Relaxed structures from a DFT study of Re on Dy's site in Dy2O3 (Ia-3)

They can include metastable forms and reference structures, such as a clean host or a free molecule. Learned potentials proposed many of the starting structures, and made any amorphous part.

A periodic cell (Dy63O96Re, charge +1, atomic moments summing to 2.9 μB), relaxed in r2SCAN:
160
Lattice="-10.5989 -10.5989 0 -10.5989 0 -10.5989 0 -10.5989 -10.5989" pbc="T T T"
O -11.974 -11.889 -20.294
O -14.844 -14.389 -19.834
O -17.279 -16.95 -19.704
Dy -13.585 -15.89 -18.551
Dy -12.875 -10.618 -18.564
Dy -15.902 -13.248 -18.208
Dy -10.57 -7.956 -18.216
O -17.275 -14.851 -17.391
O -14.515 -11.641 -17.411
O -9.226 -9.56 -17.385
O -16.95 -19.704 -17.28
O -14.852 -17.391 -17.275
O -11.644 -12.099 -17.306
O -19.704 -17.28 -16.95
O -14.406 -14.526 -16.95
O -12.099 -9.23 -16.997
Dy -13.248 -18.207 -15.902
Dy -15.898 -15.898 -15.898
Dy -18.551 -13.585 -15.889
Dy -13.252 -12.911 -15.906
Dy -10.601 -10.6 -15.896
Dy -7.948 -8.293 -15.888
O -17.391 -17.275 -14.851
O -12.1 -14.533 -14.856
O -9.112 -11.971 -14.857
O -14.399 -9.23 -14.856
O -14.388 -19.834 -14.843
O -11.641 -17.411 -14.515
O -16.95 -14.406 -14.526
O -14.856 -12.1 -14.533
O -9.561 -9.107 -14.528
O -11.643 -6.797 -14.53
O -14.526 -16.95 -14.406
O -9.231 -14.856 -14.398
O -19.833 -14.843 -14.388
O -11.975 -11.647 -14.417
O -6.667 -9.554 -14.401
Dy -15.889 -18.551 -13.585
Dy -10.604 -13.251 -13.59
Dy -12.911 -15.905 -13.252
Dy -13.59 -10.604 -13.251
Dy -18.207 -15.902 -13.248
Dy -8.294 -10.599 -13.248
Dy -2.981 -10.628 -13.241
Dy -12.904 -5.309 -13.25
Dy -10.619 -18.564 -12.875
Dy -15.905 -13.252 -12.911
Dy -5.309 -13.25 -12.904
Dy -10.599 -7.95 -12.903
O -9.23 -16.998 -12.099
O -14.533 -14.856 -12.1
O -17.306 -11.644 -12.099
O -6.67 -11.636 -12.091
O -11.973 -9.555 -12.096
O -9.227 -6.341 -12.085
O -11.889 -20.294 -11.974
O -11.647 -14.417 -11.975
O -9.555 -12.096 -11.973
O -14.857 -9.112 -11.971
O -4.2 -9.098 -11.967
O -6.341 -6.799 -11.967
O -11.638 -3.812 -11.971
O -20.294 -11.974 -11.889
O -12.099 -17.306 -11.645
O -17.411 -14.515 -11.64
O -6.797 -14.53 -11.643
O -14.417 -11.975 -11.647
O -3.813 -11.972 -11.638
O -9.101 -9.225 -11.643
O -12.091 -6.67 -11.636
Dy -7.957 -18.216 -10.57
Dy -10.6 -15.896 -10.601
Dy -13.251 -13.59 -10.603
Dy -18.564 -12.875 -10.618
Dy -7.95 -12.903 -10.599
Dy -15.896 -10.601 -10.6
Dy -10.599 -10.599 -10.599
Dy -5.301 -10.596 -10.598
Dy -13.248 -8.294 -10.599
Dy -2.634 -8.323 -10.58
Dy -7.947 -7.608 -10.595
Dy -10.598 -5.302 -10.596
Dy -5.299 -5.299 -10.599
Dy -13.241 -2.981 -10.627
O -9.107 -14.528 -9.561
O -12.096 -11.973 -9.555
O -17.385 -9.226 -9.56
O -6.78 -9.223 -9.55
O -14.4 -6.667 -9.555
O -3.787 -6.683 -9.557
O -9.099 -3.892 -9.553
O -0.903 -9.224 -9.309
O -9.56 -17.385 -9.226
O -14.856 -14.399 -9.23
O -16.997 -12.099 -9.23
O -6.341 -12.085 -9.227
O -11.642 -9.101 -9.225
O -9.55 -6.781 -9.223
O -9.309 -0.904 -9.224
O -11.971 -14.857 -9.112
O -9.225 -11.643 -9.101
O -14.528 -9.562 -9.106
O -3.892 -9.553 -9.099
O -6.665 -6.342 -9.098
O -11.967 -4.2 -9.098
Dy -10.599 -13.248 -8.294
Dy -15.888 -7.948 -8.294
Dy -5.292 -7.946 -8.286
Dy -10.579 -2.634 -8.323
Dy -18.217 -10.57 -7.957
Dy -8.293 -15.889 -7.948
Dy -12.903 -10.599 -7.95
Dy -7.608 -10.594 -7.947
Dy -8.286 -5.293 -7.946
Dy -2.99 -5.295 -7.949
Dy -10.594 -7.947 -7.608
Dy -5.308 -2.646 -7.613
O -14.53 -11.643 -6.797
O -9.223 -9.551 -6.78
O -1.364 -6.354 -6.809
O -11.967 -6.341 -6.799
O -6.671 -4.248 -6.791
O -9.554 -14.4 -6.667
O -11.636 -12.091 -6.67
O -6.342 -9.098 -6.665
O -4.248 -6.791 -6.671
O -9.557 -3.787 -6.683
O -6.809 -1.364 -6.354
O -6.799 -11.967 -6.342
O -12.086 -9.227 -6.341
O -9.098 -6.665 -6.342
O -3.807 -3.923 -6.346
Dy -13.25 -12.904 -5.309
Dy -10.597 -10.598 -5.301
Dy -5.299 -10.599 -5.299
Dy -7.946 -8.286 -5.292
Dy -2.646 -7.613 -5.308
Dy -10.599 -5.299 -5.299
Dy -5.3 -5.3 -5.3
Dy 0.001 -5.299 -5.299
Dy -7.95 -2.99 -5.295
Dy -5.299 0 -5.299
O -9.098 -11.967 -4.2
O -6.791 -6.671 -4.248
O -1.494 -3.918 -4.247
O -9.553 -9.099 -3.892
O -6.346 -3.807 -3.922
O -4.247 -1.494 -3.918
O -11.971 -11.638 -3.812
O -6.683 -9.557 -3.787
O -3.922 -6.346 -3.807
Dy -10.628 -13.241 -2.981
Dy -5.295 -7.95 -2.99
Dy -8.323 -10.579 -2.634
Dy -7.613 -5.308 -2.646
O -3.918 -4.247 -1.494
O -6.354 -6.809 -1.364
O -9.224 -9.309 -0.903
Dy -5.299 -5.299 0
Re 0 0 0

A periodic cell (Dy63O96Re, charge +3, atomic moments summing to 1 μB), relaxed in r2SCAN:
160
Lattice="-10.5989 -10.5989 0 -10.5989 0 -10.5989 0 -10.5989 -10.5989" pbc="T T T"
O -11.904 -11.83 -20.411
O -14.843 -14.388 -19.839
O -17.288 -16.952 -19.709
Dy -13.588 -15.886 -18.543
Dy -12.903 -10.622 -18.521
Dy -15.909 -13.251 -18.211
Dy -10.542 -7.931 -18.188
O -17.278 -14.849 -17.392
O -14.509 -11.632 -17.416
O -9.224 -9.57 -17.395
O -16.951 -19.71 -17.288
O -14.849 -17.392 -17.278
O -11.653 -12.095 -17.342
O -19.709 -17.288 -16.951
O -14.415 -14.522 -16.952
O -12.109 -9.227 -17.042
Dy -13.251 -18.211 -15.908
Dy -15.9 -15.9 -15.9
Dy -18.543 -13.588 -15.885
Dy -13.255 -12.921 -15.9
Dy -10.594 -10.603 -15.889
Dy -7.94 -8.294 -15.877
O -12.106 -14.539 -14.857
O -9.117 -11.969 -14.862
O -14.398 -9.23 -14.86
O -14.387 -19.839 -14.843
O -17.392 -17.278 -14.849
O -11.631 -17.417 -14.509
O -16.952 -14.415 -14.522
O -14.857 -12.106 -14.539
O -9.564 -9.108 -14.536
O -11.646 -6.797 -14.534
O -14.522 -16.952 -14.415
O -9.23 -14.861 -14.398
O -19.839 -14.843 -14.387
O -11.976 -11.651 -14.431
O -6.663 -9.551 -14.4
Dy -15.885 -18.543 -13.588
Dy -10.603 -13.254 -13.589
Dy -18.211 -15.909 -13.251
Dy -12.921 -15.9 -13.255
Dy -3.009 -10.656 -13.266
Dy -13.589 -10.603 -13.254
Dy -12.904 -5.321 -13.257
Dy -8.293 -10.599 -13.245
Dy -10.622 -18.521 -12.902
Dy -15.899 -13.255 -12.921
Dy -5.32 -13.257 -12.903
Dy -10.599 -7.953 -12.905
O -9.227 -17.042 -12.109
O -14.539 -14.858 -12.106
O -17.342 -11.653 -12.095
O -6.662 -11.634 -12.09
O -11.975 -9.553 -12.098
O -9.229 -6.336 -12.08
O -11.651 -14.431 -11.976
O -9.553 -12.098 -11.975
O -14.862 -9.118 -11.968
O -4.156 -9.088 -11.97
O -6.337 -6.8 -11.968
O -11.628 -3.803 -11.973
O -11.829 -20.412 -11.902
O -20.412 -11.903 -11.829
O -12.095 -17.343 -11.653
O -14.43 -11.976 -11.651
O -17.416 -14.509 -11.631
O -6.797 -14.534 -11.646
O -3.803 -11.973 -11.628
O -9.1 -9.223 -11.645
O -12.09 -6.662 -11.634
Dy -13.266 -3.009 -10.655
Dy -10.603 -15.889 -10.595
Dy -13.254 -13.589 -10.603
Dy -18.521 -12.902 -10.622
Dy -7.953 -12.905 -10.599
Dy -15.888 -10.595 -10.603
Dy -10.599 -10.6 -10.599
Dy -5.309 -10.603 -10.595
Dy -13.245 -8.293 -10.598
Dy -2.677 -8.295 -10.575
Dy -7.944 -7.609 -10.595
Dy -10.595 -5.309 -10.603
Dy -5.3 -5.299 -10.599
Dy -7.931 -18.189 -10.543
O -9.108 -14.536 -9.564
O -12.098 -11.975 -9.553
O -17.395 -9.224 -9.57
O -14.4 -6.663 -9.551
O -3.781 -6.689 -9.567
O -6.767 -9.222 -9.547
O -9.103 -3.855 -9.545
O -0.786 -9.295 -9.368
O -9.369 -0.785 -9.295
O -9.57 -17.395 -9.224
O -14.861 -14.398 -9.23
O -17.042 -12.109 -9.227
O -6.336 -12.08 -9.23
O -11.644 -9.1 -9.223
O -9.547 -6.767 -9.222
O -11.969 -14.862 -9.118
O -9.223 -11.645 -9.1
O -14.536 -9.564 -9.107
O -3.856 -9.545 -9.103
O -6.659 -6.341 -9.091
O -11.97 -4.156 -9.088
Dy -10.599 -13.245 -8.293
Dy -15.877 -7.941 -8.294
Dy -5.298 -7.943 -8.277
Dy -10.576 -2.677 -8.295
Dy -12.905 -10.599 -7.953
Dy -8.294 -15.877 -7.94
Dy -7.609 -10.595 -7.944
Dy -18.188 -10.542 -7.931
Dy -8.277 -5.298 -7.943
Dy -2.987 -5.289 -7.946
Dy -10.595 -7.944 -7.609
Dy -5.313 -2.654 -7.609
O -14.535 -11.646 -6.797
O -9.222 -9.547 -6.767
O -1.358 -6.354 -6.81
O -11.967 -6.337 -6.799
O -6.676 -4.246 -6.783
O -9.551 -14.4 -6.663
O -11.634 -12.09 -6.662
O -6.341 -9.091 -6.659
O -4.246 -6.783 -6.676
O -9.566 -3.781 -6.689
O -6.81 -1.358 -6.354
O -6.8 -11.967 -6.338
O -12.081 -9.229 -6.335
O -9.091 -6.659 -6.341
O -3.805 -3.919 -6.349
Dy -13.258 -12.903 -5.321
Dy -10.603 -10.594 -5.309
Dy -5.299 -10.599 -5.3
Dy -7.943 -8.277 -5.298
Dy -2.654 -7.609 -5.312
Dy -10.598 -5.3 -5.299
Dy -5.297 -5.297 -5.297
Dy 0 -5.299 -5.299
Dy -7.946 -2.987 -5.289
Dy -5.299 0 -5.298
O -9.089 -11.97 -4.156
O -6.783 -6.675 -4.246
O -1.489 -3.909 -4.246
O -9.545 -9.102 -3.856
O -6.348 -3.806 -3.919
O -4.246 -1.488 -3.909
O -11.973 -11.627 -3.802
O -6.689 -9.566 -3.782
O -3.919 -6.349 -3.806
Dy -10.656 -13.266 -3.009
Dy -5.289 -7.947 -2.986
Dy -8.295 -10.576 -2.677
Dy -7.609 -5.312 -2.654
O -3.909 -4.246 -1.489
O -6.354 -6.81 -1.358
O -9.294 -9.368 -0.787
Dy -5.298 -5.299 0
Re 0 0 0

A periodic cell (Dy31O48Re, charge +4), relaxed in HSE06 with forces of up to 0.16 eV/Å left:
80
Lattice="0 0 -10.5989 0 10.5989 0 10.5989 0 0" pbc="T T T"
Dy 7.908 2.315 -10.58
Dy 2.684 3.019 -10.527
O 9.324 9.403 -9.901
O 3.831 1.378 -9.57
O 6.825 3.916 -9.573
O 1.488 6.746 -9.556
O 9.898 1.273 -9.406
O 6.346 6.819 -9.25
O 1.194 9.899 -9.328
O 1.03 3.832 -9.223
O 4.149 9.1 -9.233
O 6.745 1.045 -9.112
O 3.922 4.252 -9.101
O 9.231 6.448 -9.103
Dy 5.322 2.669 -8.277
Dy 0.02 7.909 -8.286
Dy 3.017 0.074 -7.916
Dy 2.323 5.322 -7.932
Dy 7.613 5.325 -7.942
Dy 8.283 10.577 -7.911
Dy 0.072 2.685 -7.583
Dy 5.272 7.938 -7.615
O 1.377 1.032 -6.769
O 9.247 4.252 -6.821
O 3.912 6.358 -6.785
O 6.681 9.57 -6.831
O 4.252 1.5 -6.679
O 6.357 3.816 -6.687
O 1.028 6.827 -6.685
O 9.552 9.109 -6.749
O 9.1 1.368 -6.451
O 6.781 6.684 -6.361
O 1.499 3.922 -6.349
O 3.779 9.248 -6.349
Dy 5.299 -0.001 -5.301
Dy 10.597 -0.001 -5.302
Dy 2.669 2.324 -5.279
Dy 7.937 2.985 -5.328
Dy 5.298 5.299 -5.302
Dy 10.597 5.301 -5.302
Dy 2.659 7.614 -5.275
Dy 7.928 8.275 -5.327
O 6.818 1.351 -4.255
O 9.095 6.677 -4.254
O 3.815 3.914 -4.242
O 1.497 9.232 -4.153
O 1.044 1.49 -3.855
O 9.569 3.771 -3.919
O 4.24 6.782 -3.917
O 6.346 9.096 -3.924
O 3.914 1.029 -3.774
O 6.684 4.241 -3.819
O 1.35 6.346 -3.783
O 9.219 9.566 -3.833
Dy 5.325 2.659 -2.988
Dy 10.525 7.913 -3.022
Dy 2.314 0.02 -2.692
Dy 2.985 5.275 -2.662
Dy 8.274 5.274 -2.671
Dy 7.577 10.525 -2.688
Dy 10.575 2.69 -2.317
Dy 5.272 7.93 -2.326
O 1.367 4.149 -1.502
O 6.676 6.347 -1.505
O 3.851 9.554 -1.492
O 6.447 1.498 -1.369
O 4.251 3.78 -1.353
O 9.566 6.767 -1.381
O 9.402 0.698 -1.275
O 0.699 9.325 -1.198
O 9.108 3.852 -1.048
O 3.77 6.683 -1.03
O 6.766 9.22 -1.034
O 1.272 1.195 -0.702
Dy 7.913 7.579 -0.075
Dy 5.298 -0.001 -0.003
Re 10.598 -0.001 -0.002
Dy 5.299 5.3 -0.003
Dy 10.597 5.299 -0.003
Dy 2.689 8.284 -0.024

A periodic cell (Dy31O48Re, charge +3, net moment 1 μB), relaxed in HSE06:
80
Lattice="0 0 -10.5989 0 10.5989 0 10.5989 0 0" pbc="T T T"
Dy 7.932 2.294 -10.574
Dy 2.667 3.004 -10.539
O 9.305 9.384 -9.835
O 3.828 1.376 -9.568
O 6.827 3.916 -9.568
O 1.494 6.733 -9.562
O 9.832 1.292 -9.387
O 1.213 9.834 -9.309
O 1.032 3.829 -9.224
O 6.349 6.822 -9.249
O 4.159 9.101 -9.236
O 6.732 1.038 -9.106
O 3.92 4.249 -9.101
O 9.232 6.438 -9.103
Dy 5.321 2.664 -8.284
Dy 0.025 7.933 -8.307
Dy 3.003 0.062 -7.933
Dy 2.316 5.322 -7.937
Dy 7.612 5.324 -7.946
Dy 8.303 10.572 -7.936
Dy 0.061 2.668 -7.597
Dy 5.273 7.943 -7.616
O 1.376 1.032 -6.772
O 9.245 4.249 -6.824
O 3.915 6.355 -6.787
O 6.682 9.564 -6.831
O 4.248 1.5 -6.68
O 6.354 3.814 -6.685
O 1.032 6.829 -6.685
O 9.558 9.103 -6.736
O 9.1 1.365 -6.441
O 1.499 3.921 -6.352
O 6.783 6.683 -6.358
O 3.776 9.246 -6.352
Dy 5.298 0 -5.302
Dy 10.598 -0.001 -5.302
Dy 2.663 2.317 -5.279
Dy 7.942 2.985 -5.327
Dy 5.298 5.299 -5.302
Dy 10.598 5.299 -5.302
Dy 2.654 7.613 -5.277
Dy 7.934 8.281 -5.324
O 6.821 1.352 -4.251
O 9.097 6.677 -4.252
O 3.813 3.916 -4.246
O 1.497 9.233 -4.162
O 1.038 1.495 -3.868
O 9.564 3.769 -3.919
O 4.242 6.785 -3.918
O 6.348 9.098 -3.924
O 3.915 1.034 -3.773
O 6.682 4.243 -3.817
O 1.351 6.35 -3.779
O 9.221 9.566 -3.832
Dy 5.323 2.655 -2.988
Dy 10.535 7.93 -3.007
Dy 2.293 0.027 -2.668
Dy 2.984 5.274 -2.658
Dy 8.28 5.277 -2.667
Dy 7.593 10.536 -2.671
Dy 10.572 2.665 -2.297
Dy 5.277 7.934 -2.32
O 1.364 4.16 -1.5
O 6.676 6.349 -1.503
O 3.864 9.559 -1.498
O 6.438 1.498 -1.367
O 4.248 3.777 -1.355
O 9.565 6.769 -1.379
O 9.384 0.765 -1.294
O 0.765 9.306 -1.217
O 9.102 3.865 -1.042
O 3.768 6.683 -1.037
O 6.768 9.222 -1.035
O 1.291 1.214 -0.768
Dy 7.93 7.594 -0.065
Dy 5.298 0 -0.003
Re 10.598 0 -0.002
Dy 5.298 5.299 -0.002
Dy 10.597 5.299 -0.002
Dy 2.664 8.304 -0.029

A periodic cell (Dy31O48Re, charge +2, net moment 2 μB), relaxed in HSE06 with forces of up to 0.22 eV/Å left:
80
Lattice="0 0 -10.5989 0 10.5989 0 10.5989 0 0" pbc="T T T"
Dy 7.95 2.283 -10.561
Dy 2.652 2.993 -10.551
O 9.264 9.374 -9.792
O 3.825 1.378 -9.564
O 6.824 3.921 -9.56
O 1.496 6.725 -9.565
O 9.739 1.346 -9.334
O 1.248 9.806 -9.301
O 1.038 3.833 -9.224
O 6.351 6.823 -9.248
O 4.17 9.104 -9.237
O 6.707 1.04 -9.098
O 3.919 4.251 -9.101
O 9.235 6.431 -9.101
Dy 5.315 2.664 -8.285
Dy 0.026 7.962 -8.333
Dy 8.316 10.589 -7.953
Dy 2.996 0.052 -7.943
Dy 2.31 5.321 -7.94
Dy 7.613 5.322 -7.948
Dy 0.041 2.65 -7.614
Dy 5.276 7.949 -7.619
O 1.376 1.036 -6.773
O 9.241 4.249 -6.822
O 3.919 6.353 -6.791
O 6.677 9.561 -6.829
O 4.245 1.502 -6.678
O 6.354 3.812 -6.68
O 1.029 6.831 -6.691
O 9.561 9.105 -6.734
O 9.101 1.367 -6.41
O 1.5 3.922 -6.351
O 6.785 6.681 -6.357
O 3.777 9.244 -6.354
Dy -0.001 -0.001 -5.302
Dy 5.298 0 -5.302
Dy 2.655 2.313 -5.276
Dy 7.949 2.987 -5.318
Dy -0.001 5.298 -5.302
Dy 5.298 5.299 -5.302
Dy 2.647 7.611 -5.287
Dy 7.941 8.286 -5.326
O 9.097 6.676 -4.253
O 6.82 1.355 -4.249
O 3.811 3.918 -4.248
O 1.496 9.231 -4.193
O 1.035 1.493 -3.87
O 9.567 3.767 -3.912
O 4.242 6.787 -3.923
O 6.351 9.097 -3.926
O 3.92 1.037 -3.776
O 6.678 4.245 -3.812
O 1.355 6.35 -3.781
O 9.221 9.563 -3.832
Dy 5.319 2.649 -2.984
Dy 10.555 7.949 -2.99
Dy 2.28 0.01 -2.65
Dy 2.983 5.275 -2.656
Dy 8.286 5.278 -2.664
Dy 7.601 10.545 -2.66
Dy 10.571 2.636 -2.27
Dy 5.283 7.934 -2.319
O 1.361 4.168 -1.502
O 6.677 6.346 -1.502
O 3.889 9.558 -1.506
O 6.427 1.495 -1.367
O 4.245 3.776 -1.355
O 9.559 6.766 -1.38
O 9.348 0.793 -1.303
O 0.858 9.252 -1.271
O 9.1 3.873 -1.039
O 3.772 6.677 -1.045
O 6.771 9.22 -1.039
O 1.333 1.225 -0.811
Dy 7.944 7.606 -0.053
Re -0.001 0 -0.003
Dy 5.298 0 -0.003
Dy 5.298 5.299 -0.002
Dy 10.597 5.299 -0.002
Dy 2.646 8.316 -0.041

A periodic cell (Dy31O48Re, charge +1, net moment 3 μB), relaxed in HSE06 with forces of up to 0.12 eV/Å left:
80
Lattice="0 0 -10.5989 0 10.5989 0 10.5989 0 0" pbc="T T T"
Dy 7.974 2.271 -10.575
Dy 2.639 2.976 -10.572
O 9.237 9.321 -9.719
O 3.822 1.375 -9.559
O 6.818 3.92 -9.561
O 1.497 6.707 -9.565
O 9.716 1.36 -9.323
O 1.041 3.823 -9.226
O 6.352 6.817 -9.244
O 4.196 9.103 -9.24
O 1.277 9.715 -9.241
O 6.705 1.036 -9.103
O 3.921 4.246 -9.104
O 9.235 6.401 -9.106
Dy 5.316 2.654 -8.289
Dy 0.023 7.974 -8.331
Dy 2.975 0.029 -7.961
Dy 7.617 5.314 -7.956
Dy 8.327 10.574 -7.977
Dy 2.311 5.317 -7.947
Dy 0.028 2.641 -7.625
Dy 5.283 7.953 -7.621
O 1.374 1.042 -6.778
O 9.24 4.245 -6.819
O 3.922 6.354 -6.792
O 6.678 9.558 -6.823
O 4.245 1.498 -6.678
O 6.353 3.809 -6.678
O 1.039 6.82 -6.681
O 9.56 9.101 -6.71
O 9.102 1.362 -6.404
O 1.496 3.922 -6.355
O 6.788 6.676 -6.357
O 3.781 9.241 -6.356
Dy 5.298 0 -5.302
Dy 10.598 0 -5.302
Dy 2.653 2.312 -5.284
Dy 7.952 2.98 -5.317
Dy 5.298 5.299 -5.302
Dy 10.598 5.299 -5.302
Dy 2.644 7.618 -5.287
Dy 7.943 8.287 -5.319
O 6.815 1.357 -4.248
O 3.808 3.923 -4.247
O 9.1 6.676 -4.249
O 1.494 9.236 -4.199
O 1.036 1.497 -3.894
O 9.557 3.778 -3.922
O 4.244 6.789 -3.926
O 6.351 9.101 -3.926
O 3.919 1.04 -3.781
O 6.674 4.244 -3.812
O 1.357 6.353 -3.785
O 9.223 9.556 -3.826
Dy 5.313 2.645 -2.982
Dy 10.568 7.957 -2.978
Dy 8.286 5.281 -2.657
Dy 2.27 0.025 -2.627
Dy 2.979 5.284 -2.648
Dy 7.621 10.569 -2.643
Dy 10.573 2.624 -2.273
Dy 5.28 7.944 -2.315
O 1.361 4.198 -1.497
O 6.675 6.352 -1.5
O 3.891 9.562 -1.501
O 9.319 0.884 -1.363
O 6.401 1.495 -1.364
O 4.244 3.782 -1.36
O 9.556 6.775 -1.378
O 0.88 9.238 -1.281
O 9.099 3.891 -1.039
O 3.778 6.678 -1.043
O 6.774 9.223 -1.045
O 1.359 1.277 -0.884
Dy 5.298 0 -0.003
Re 10.598 0 -0.003
Dy 5.298 5.299 -0.003
Dy 10.598 5.299 -0.002
Dy 7.957 7.622 -0.033
Dy 2.623 8.328 -0.029

A periodic cell (Dy31O48Re, net moment 2 μB), relaxed in HSE06 with forces of up to 0.12 eV/Å left:
80
Lattice="0 0 -10.5989 0 10.5989 0 10.5989 0 0" pbc="T T T"
Dy 7.978 2.276 -10.581
Dy 2.618 2.954 -10.588
O 3.813 1.37 -9.56
O 6.809 3.926 -9.557
O 1.5 6.683 -9.564
O 9.197 9.294 -9.623
O 9.62 1.399 -9.298
O 1.039 3.814 -9.231
O 6.353 6.819 -9.241
O 4.218 9.105 -9.236
O 1.302 9.623 -9.203
O 6.682 1.037 -9.1
O 3.918 4.243 -9.106
O 9.233 6.38 -9.106
Dy 5.307 2.65 -8.293
Dy 0.02 7.979 -8.325
Dy 2.953 0.013 -7.982
Dy 2.307 5.308 -7.951
Dy 7.615 5.31 -7.959
Dy 8.323 10.58 -7.981
Dy 0.012 2.619 -7.647
Dy 5.285 7.955 -7.618
O 1.369 1.04 -6.787
O 9.238 4.244 -6.821
O 3.925 6.348 -6.796
O 6.672 9.553 -6.813
O 4.243 1.495 -6.682
O 6.347 3.805 -6.675
O 1.043 6.809 -6.675
O 9.559 9.097 -6.685
O 9.103 1.365 -6.381
O 1.495 3.919 -6.358
O 6.793 6.673 -6.352
O 3.779 9.239 -6.357
Dy -0.001 -0.001 -5.303
Dy 5.298 0 -5.302
Dy 2.649 2.308 -5.293
Dy 7.955 2.983 -5.314
Dy 5.299 5.3 -5.301
Dy 10.598 5.299 -5.301
Dy 2.641 7.616 -5.291
Dy 7.947 8.29 -5.309
O 3.804 3.926 -4.253
O 6.817 1.36 -4.247
O 9.102 6.678 -4.247
O 1.494 9.234 -4.221
O 1.036 1.501 -3.918
O 9.553 3.788 -3.927
O 4.248 6.794 -3.928
O 6.353 9.103 -3.923
O 3.925 1.044 -3.792
O 6.672 4.249 -3.807
O 1.359 6.354 -3.783
O 9.227 9.559 -3.818
Dy 5.309 2.642 -2.985
Dy 10.584 7.98 -2.957
Dy 8.289 5.292 -2.653
Dy 2.275 0.02 -2.622
Dy 2.982 5.287 -2.645
Dy 7.642 10.585 -2.621
Dy 10.579 2.62 -2.277
Dy 5.292 7.948 -2.312
O 1.364 4.219 -1.497
O 6.677 6.354 -1.498
O 3.915 9.56 -1.504
O 9.293 0.977 -1.403
O 6.379 1.495 -1.367
O 4.243 3.781 -1.362
O 9.558 6.783 -1.373
O 0.978 9.197 -1.308
O 1.398 1.302 -0.978
O 9.096 3.916 -1.04
O 3.788 6.673 -1.048
O 6.782 9.228 -1.042
Dy 5.298 0.001 -0.003
Re 10.597 -0.001 -0.003
Dy 5.298 5.299 -0.002
Dy 10.597 5.298 -0.002
Dy 7.979 7.644 -0.017
Dy 2.619 8.323 -0.021

A periodic cell (Dy31O48Re, charge -1, net moment 1 μB), relaxed in HSE06 with forces of up to 0.11 eV/Å left:
80
Lattice="0 0 -10.5989 0 10.5989 0 10.5989 0 0" pbc="T T T"
Dy 8.003 2.259 -10.588
O 3.818 1.37 -9.556
O 6.814 3.917 -9.566
O 1.505 6.675 -9.569
O 9.082 9.233 -9.514
O 9.606 1.41 -9.277
O 6.362 6.812 -9.252
O 1.052 3.808 -9.234
O 4.234 9.105 -9.231
O 1.328 9.612 -9.18
O 6.675 1.04 -9.102
O 3.93 4.251 -9.109
O 9.238 6.351 -9.124
Dy 0.008 8.003 -8.355
Dy 5.307 2.65 -8.298
Dy 2.956 0.008 -7.985
Dy 2.308 5.305 -7.959
Dy 7.623 5.303 -7.976
Dy 8.314 10.594 -7.977
Dy 0.015 2.614 -7.656
Dy 5.299 7.95 -7.625
O 1.377 1.043 -6.793
O 9.239 4.239 -6.824
O 3.931 6.343 -6.804
O 6.671 9.55 -6.806
O 4.258 1.493 -6.678
O 6.354 3.799 -6.677
O 1.04 6.807 -6.688
O 9.573 9.099 -6.678
O 9.12 1.374 -6.362
O 1.501 3.922 -6.356
O 6.799 6.663 -6.362
O 3.786 9.23 -6.36
Dy 2.657 2.305 -5.301
Dy 7.962 2.977 -5.307
Dy 0 5.302 -5.309
Dy 5.303 5.294 -5.307
Dy 2.633 7.611 -5.301
Dy 7.956 8.286 -5.317
Dy 0.006 10.595 -5.306
Dy 5.305 10.59 -5.296
O 3.809 3.923 -4.256
O 9.093 6.665 -4.258
O 6.825 1.347 -4.243
O 1.491 9.227 -4.244
O 1.048 1.5 -3.935
O 9.563 3.788 -3.933
O 4.247 6.79 -3.94
O 6.351 9.081 -3.934
O 3.932 1.039 -3.798
O 6.673 4.24 -3.81
O 1.358 6.351 -3.792
O 9.225 9.556 -3.846
Dy 5.316 2.627 -2.986
Dy 10.57 7.995 -2.946
Dy 8.299 5.279 -2.653
Dy 2.28 0.01 -2.616
Dy 2.985 5.292 -2.649
Dy 7.666 10.551 -2.595
Dy 0.005 2.607 -2.276
Dy 5.292 7.943 -2.315
O 9.258 1.037 -1.483
O 1.381 4.235 -1.494
O 6.675 6.34 -1.518
O 3.927 9.56 -1.503
O 6.373 1.479 -1.368
O 4.251 3.778 -1.371
O 9.569 6.747 -1.39
O 1.047 9.13 -1.362
O 1.455 1.329 -1.03
O 9.108 3.911 -1.038
O 3.796 6.669 -1.049
O 6.753 9.211 -1.041
Re 10.541 10.529 -0.058
Dy 2.623 2.944 0
Dy 0.007 5.294 -0.007
Dy 5.311 5.297 -0.01
Dy 8.012 7.658 -0.043
Dy 2.614 8.323 -0.018
Dy 5.301 10.595 -0.002
